| compound | symmetry | case | method | remark | result | experimental value |
|---|---|---|---|---|---|---|
| CdCo3O4 | Pm, monoclinic | - | MACE-MPA-0 (machine-learned potential) | not the ground state | incompressibility 135 GPa | - |
| anatase-type ZrO2 | I41/amd | - | DFT-PBE | - | calculated VBM–CBM gap 3.9 eV | ZrO2 (P21/c): band gap 5.5 eV |
| theta-alumina | C2/m, monoclinic | +1% (001) biaxial strain | rigid-ion Morse (force field) | - | total energy per atom referenced to zero strain 1.965 meV atom⁻¹; half-trace of the in-plane stress tensor (compression negative) 3.528 GPa | - |
| FeZn | Pm-3m | - | optB86b-vdW | - | density of electronic states g(E) within roughly 0.2 eV on either side of the Fermi level 1.095 states/eV per atom; Fermi-surface average of vF 2.835 10⁵ m/s; spin polarization P close to the Fermi level -50.38 %; largest single-site spin moment (m_max) 2.041 Bohr magnetons | - |